MgYCuP2 (P3m1) by r²SCAN → ΔHf -1.07 eV per atom
Zr2CoNiGe2 (P-4m2) by AM05 → net spin moment 0.07 Bohr magnetons per atom
Ca3Ni4Si4 (I-43m) by r²SCAN → a-axis lattice constant 7.151 Å
ZrSSe (P2/m), sheet, 3 layers by vdW-DF3-opt2 → VBM depth below vacuum 6.04 eV
AgBC4N4 (P-43m), Re substituting for Ag, 1 in 4 by r²SCAN → a-axis lattice constant 5.655 Å, mean dopant–neighbour distance over the 4 closest atoms 1.938 Å, volumetric strain based on volume per atom -4.551 %
Ba2CaTaO6 (C2/m), neutral Ba-site vacancy (V(Ba)), vs. pure elements, 30 atoms/cell by SevenNet-l3i5 (machine-learned potential) → E_form 7.95 eV
CaZnSbH (R3m) by Hartree-Fock → computed widest DOS gap near the Fermi level EF 5.717 eV, computed HOMO-LUMO gap 5.717 eV
FeCoPdNi (110) surface (P4mm), 3.6 Å thick film by r²SCAN (remark: doubtful) → spin polarization P close to the Fermi level -56.53 %
TaTi3Cu3 (P6mm) by PET-OMAD-S (machine-learned potential) → S-wave velocity of the polycrystalline material 2.719 km/s, ΘD (elastic) 372.5 K
In5GaP4Sb2 (Cm), neutral In-site vacancy (V(In)) (site 1 of 5), 36-atom simulation cell by r²SCAN → average outward relaxation of the first-neighbor shell around the defect -0.677 Å, maximum host-atom displacement 2.417 Å
AgS2 (001) surface (Pa-3), 15.3 Å thick film by BEEF-vdW → average DOS within approximately ±0.2 eV of the Fermi level 0.513 states/eV per atom
MoN (P63/mmc), neutral Mo-site vacancy (V(Mo)) (site 1 of 2), nitrogen-rich, 32 atoms/cell by MS2 (remark: doubtful: it includes the strain energy of another functional's geometry) → E_form 0.55 eV
IrWO5 (Amm2), F replacing O (F(O)) (next to 2 Ir and 1 W), sublattice concentration 1/20 by HSE → substitutional energy -0.21 eV
MnPbTeO6 (P312) by HSE (remark: not the ground state) → net spin moment 0.33 Bohr magnetons per atom
Ra2GeO4 (I4/mmm), (001) surface, 6.7 Å film by HSE12s → conduction band minimum below the vacuum level 0.80 eV
Sc2Ni2Zn (Immm), (010) surface, 5.1 Å film by HSE (remark: doubtful: it includes the strain energy of another functional's geometry) → specific surface energy 1.77 J m-2
Sr2CdTeO6 (C2/m), (010) surface, 8.6 Å film by r²SCAN → computed minimum direct energy gap 1.831 eV; vs experiment: bulk Sr2CdTeO6 (P21/c): band gap 3.8 eV (powder, diffuse reflectance)
CrGa2Sb2 (Ibam), (010) surface, 5.8 Å film by TASK → net spin moment 0.59 Bohr magnetons per atom
LaPdAuGe2 (100) surface (P4/nmm), 8.8 Å thick film by PET-MAD-S 1.6 (machine-learned potential) → specific surface energy 1.05 J m-2
Mg2GeO4 (001) surface (Fddd), 5.4 Å thick film by HISS → conduction band minimum below the vacuum level 2.89 eV
TlSe-type InGaTe2 (I4/mcm), Ni substituting for In, 1 in 8 by HSEsol → computed widest DOS gap near the Fermi level EF 0.272 eV, computed HOMO-LUMO gap 0.272 eV, total spin magnetic moment of the cell 1 μB, largest local magnetic moment (spin contribution) 1.023 μB
Re2SSe3 (P-1) by rVV10 (remark: without LO-TO splitting) → highest Γ-point phonon frequency 413 cm^-1
Pt2NiCu2Al7 (Cm) by DFT-LDA → average DOS within approximately ±0.4 eV of the Fermi level 0.413 states/eV per atom
GdAl, (110) film, with a thickness of about 8 Å by PBEsol+SOC → average DOS within approximately ±0.2 eV of the Fermi level 1.399 states/eV per atom, largest local magnetic moment (spin contribution) 6.874 μB, largest absolute orbital contribution to an atom's magnetic moment 0.107 μB
FeIr6Ga5 (C2/m) by GGA-PBEsol → average DOS within approximately ±0.4 eV of the Fermi level 0.624 states/eV per atom, spin polarization P close to the Fermi level -43.68 %, largest local magnetic moment (spin contribution) 3.122 μB
ZrNi4Ga (F-43m), neutral Zr antisite on the Ni site (Zr(Ni)), 24-atom simulation cell by SCAN → average DOS within approximately ±0.4 eV of the Fermi level 0.672 states/eV per atom
HfVN2 (P4/mmm) by DFT-LDA → average DOS within approximately ±0.4 eV of the Fermi level 0.795 states/eV per atom
Ru3Rh2CoAl6 (C2/m), Ag replacing Ru (Ag(Ru)) (site 1 of 2), sublattice concentration 1/6 by r²SCAN → average DOS within approximately ±0.4 eV of the Fermi level 0.227 states/eV per atom
C15 NbCo2 (Fd-3m) by SCAN → average DOS within approximately ±0.4 eV of the Fermi level 1.408 states/eV per atom
Zr3TiTe12 (Cm) by r²SCAN+D3(BJ) → average distance d_avg from Zr to the 8 nearest atoms 3.005 Å, average distance d_avg from Ti to the 8 nearest atoms 2.933 Å
CrGa2AlO6 (R3), neutral Al antisite on the Cr site (Al(Cr)), 40-atom simulation cell by DD-PBE0 → computed widest DOS gap near the Fermi level EF 5.146 eV, computed HOMO-LUMO gap 5.146 eV, total spin magnetic moment of the cell 9 μB, largest local magnetic moment (spin contribution) 2.593 μB
CdBiSb (11-20) surface (P3m1), 10.6 Å thick film by HSE (remark: doubtful: it includes the strain energy of another functional's geometry) → specific surface energy 0.24 J m-2